Task: estimate the HSE result for CsLiH2 [P4/mmm].
Answer: theoretical least direct gap 1.48 eV

Q: What does HSE give for TaON [P2_13]?
A: The theoretical least direct gap is 3.65 eV.
When TaON (C2/m) is measured, the smallest direct gap is 2.59 eV (powder, optical).

Task: estimate the HSE result for Mg2Au3TaO6 [C2/m].
Answer: theoretical least direct gap 2.11 eV

Task: estimate the HSE result for ScGaS3 [Cmc2_1].
Answer: theoretical least direct gap 2.69 eV

Q: What does HSE give for LiAg2PO4 [I-4]?
A: The theoretical least direct gap is 3.43 eV.

Task: estimate the HSE result for Ba2Cu2ThTe5 [C2/m].
Answer: theoretical least direct gap 0.89 eV

Q: What does HSE give for NaCl-type BaSe?
A: The theoretical least direct gap is 3.07 eV.
Experimentally, it has a smallest direct gap of 3.66 eV (NaCl type, single crystal, 2 K, direct gap at X point).

Q: What does HSE give for BiZnO2Cl [Pmmn]?
A: The theoretical least direct gap is 2.85 eV.

Q: What does HSE give for K2Si4O9 [C2]?
A: The theoretical least direct gap is 6.49 eV.

Q: What does r²SCAN give for NaGe2N3 [Cmc2_1]?
A: The theoretical least direct gap is 3.23 eV.

Task: estimate the HSE result for Na5Pb2Cl13 [P-1].
Answer: theoretical least direct gap 2.31 eV

Q: What does HSE give for CsSnBr3 [P4/mbm]?
A: The theoretical least direct gap is 0.92 eV.

Q: What does HSE give for B1 MgO?
A: The theoretical least direct gap is 6.54 eV.
In experiments on it, the band gap is 7.8 eV (magnesia).

Task: estimate the HSE result for Ag2WS4 [I-42m].
Answer: theoretical least direct gap 2.49 eV

Q: What does r²SCAN give for Li5AlSe4 [P2_1/m]?
A: The theoretical least direct gap is 3.60 eV.
Experiment gives it a band gap of 3.65 eV (monoclinic Li5GaS4-type, powder, diffuse reflectance spectroscopy).

Task: estimate the r2SCAN+U result for NaNbMoO6 [Ima2].
Answer: theoretical least direct gap 3.31 eV